First-principles data

SrMn2As2 (P-3m1), +1.6% biaxial strain in the (0001) plane, other dimensions held
functional: PBE
largest spin moment on one atom: 3.667 μB
energy relative to the unstrained cell: 3.369 meV/atom
mean in-plane stress, positive in tension: 1.829 GPa
expt.: unstrained SrMn2As2 (trigonal CaAl2Si2-type, P-3m1): ordered moment 3.6 μB (for Mn, neutron diffraction)

corundum vanadium sesquioxide, (0001) plane strained biaxially by +1.5%
functional: r²SCAN
largest spin moment on one atom: 1.890 μB
expt.: unstrained V2O3 (R-3c): ordered moment 1.2 μB (for V)

RbIn2CoF10 (Pmma)
functional: PBE+U
largest spin moment on one atom: 3.250 μB

CrMgO6Sr3 (C2/c)
functional: r²SCAN
largest spin moment on one atom: 2.000 μB

Eu2Li2Sn (Fdd2)
functional: PBE+U
largest spin moment on one atom: 6.880 μB

MoO8Ta2V (Cm)
functional: HSEsol
largest spin moment on one atom: 1.692 μB

Cr2La8Ni2O17 (C2)
functional: PBE+U
largest spin moment on one atom: 2.930 μB

β-manganese dioxide
functional: r²SCAN
largest spin moment on one atom: 2.376 μB
expt.: ordered moment 2.34 μB (for Mn)

CoCl2 (C2/m)
functional: PBE+D2
remark: not the ground state
largest spin moment on one atom: 2.427 μB
expt.: CoCl2 (rhombohedral, R-3m): ordered moment 3.1 μB (for Co, neutron diffraction)

Cd2MnSeTe2 (Imm2), -3% biaxial strain in (001), no Poisson relaxation
functional: r²SCAN
largest spin moment on one atom: 4.253 μB

Fe2Na3O6Sb (C2/m)
functional: r²SCAN
largest spin moment on one atom: 3.640 μB

Cu2FeSnS4 (CFTS) (Fmm2), shear strain of +1.12% between the [010] and [100] directions
functional: r²SCAN
largest spin moment on one atom: 3.103 μB

Eu4O5Sr (I4/m)
functional: PBE+U
largest spin moment on one atom: 6.720 μB

CdFeO7Ta2 (Ima2)
functional: PBE+U
largest spin moment on one atom: 3.770 μB

MnNi5O8 (F-43m)
functional: PBE+U
largest spin moment on one atom: 3.850 μB

IrNa4O4 (I4/m), -3.6% axial strain along [110] at fixed cross-section
functional: PBE
largest spin moment on one atom: 1.615 μB
energy relative to the unstrained cell: 5.399 meV/atom
uniaxial stress, positive in tension: -3.408 GPa